DFT results

Crystal & Symmetry & Case & observed & Theory & Calculated band gap [eV] \\
\hline
SrRhGa & P4/nmm & - & - & LDA & 0.0 \\
Ca₃Cd₂Sb₄ & C2/m, #12 & - & - & HISS & 0.0 \\
Hf2Ga & I4/mmm & - & Hf2Ga (C16 (Al2Cu type), I4/mcm): band gap 0 eV (a metal, no gap) & optB86b-vdW & 0.0 \\
TlBiTe2 & R3m & - & - & r²SCAN & 0.8 \\
Pt₂Pd₂Co₃Ni & C2/m, #12 & - & - & GGA-PBEsol & 0.0 \\
BaCuAgO₂ & C2/c, #15 & - & - & TASK & 2.5 \\
ScZrRuPt & I4̄m2, #119 & - & - & GGA-PBEsol & 0.0 \\
KCuO & I4/mmm, #139 & - & - & SOGGA & 1.2 \\
VMo₂CrO₆ & R3, #146 & - & - & LDA & 0.0 \\
MgZnO2 & C222 & - & Mg0.5Zn0.5O (alloy): band gap 4.5 eV (film) & HISS & 4.7 \\
TiCrNiAl & F4̄3m, #216 & uniaxial strain ∥ [001]: -1.2% & - & HSE & 0.2 \\
strontium orthogermanate (Sr₂GeO₄) & I4/mmm, #139 & +2% isotropic strain within the (001) plane & - & TASK & 4.1 \\
cesium lead tribromide (CsPbBr₃) & I4/mcm, #140 & +0.8% isotropic strain within the (110) plane & - & r²SCAN & 2.2 \\
cobalt arsenic sulfide (CoAsS) & P2₁3, #198 & constrained to the RhAsS lattice & unstrained CoAsS (cobaltite, Pca21): band gap 0.75 eV (298 K) & rMGGAC & 1.3 \\
TaAg₂Cu₃ & P4mm, #99 & - & - & WC & 0.0 \\
SnPbGe4 & Imm2 & - & - & MGGAC & 0.0 \\
CsAgF6 & R-3m & at 1.5 GPa & - & DSH & 6.1 \\
HgIn₂PbBr₄ & C2/m, #12 & - & - & HISS+SOC & 1.6 \\
lead diselenide (PbSe₂) & Pa3̄, #205 & - & - & optB88-vdW & 0.3 \\
bismuth indate (BiInO₃) & Pmc2₁, #26 & - & - & HSE & 3.4 \\
LiTl₂GaF₆ & P3̄m1, #164 & - & - & HSE & 6.1 \\
SnSi₄O₉ & C2, #5 & constrained to the SnGe₄O₉ lattice & - & HSE & 5.0 \\
LaTeO₃F & P1̄, #2 & +1% strain along the [100] axis, no transverse cell relaxation & - & HSE & 5.1 \\
MgZn₄SeTe₄ & Imm2, #44 & uniaxial strain ∥ [001]: -2.4% & - & HSE & 2.3 \\
YLu₃Zr₂P₆ & Amm2, #38 & - & - & HSE & 0.0 \\
BaSr₃O₄ & Pm3̄m, #221 & external pressure of 8 GPa & - & HSE & 3.6 \\
tungsten difluoride dioxide (WO₂F₂) & Cmcm, #63 & - & - & HSE & 4.2 \\
CdGa₄P₄Se & R3m, #160 & - & - & GGA-PBEsol & 1.2 \\
zinc indium selenide (ZnIn₂Se₄) & I4̄, #82 & - & band gap 1.82 eV & HSE & 2.0 \\
Mg₃SnSe₄ & I4̄2m, #121 & - & - & HISS & 1.7 \\
Ti2Cr & Cmcm & -1.2% uniaxial strain along [010] & - & MN15-L & 0.0 \\
Ag₃Al & Pm3̄m, #221 & - & - & MS-PBEl & 0.0 \\